Benchmark for Rb2Zn3(SeO3)4 (P21/c)

### Volume
| source | value | notes |
|---|---|---|
| experiment | 17.32 Å³/atom | 293 K, diffraction |
| r2SCAN | 17.61 Å³/atom | calculated |
| MS2 | 17.74 Å³/atom | calculated |
| LDA | 16.08 Å³/atom | calculated |
| LAK | 17.52 Å³/atom | calculated |
| PBE | 18.97 Å³/atom | calculated |
| PBE0 | 18.35 Å³/atom | calculated |
| HSE06 | 18.39 Å³/atom | calculated |
| HSEsol | 17.38 Å³/atom | calculated |
| vdW-DF2 | 18.43 Å³/atom | calculated |
| B3LYP | 19.1 Å³/atom | calculated |
| r2SCANh | 17.55 Å³/atom | calculated |
| HSE06+D3 | 16.98 Å³/atom | calculated |
| rev-vdW-DF2 | 17.43 Å³/atom | calculated |
| PBEsol | 17.51 Å³/atom | calculated |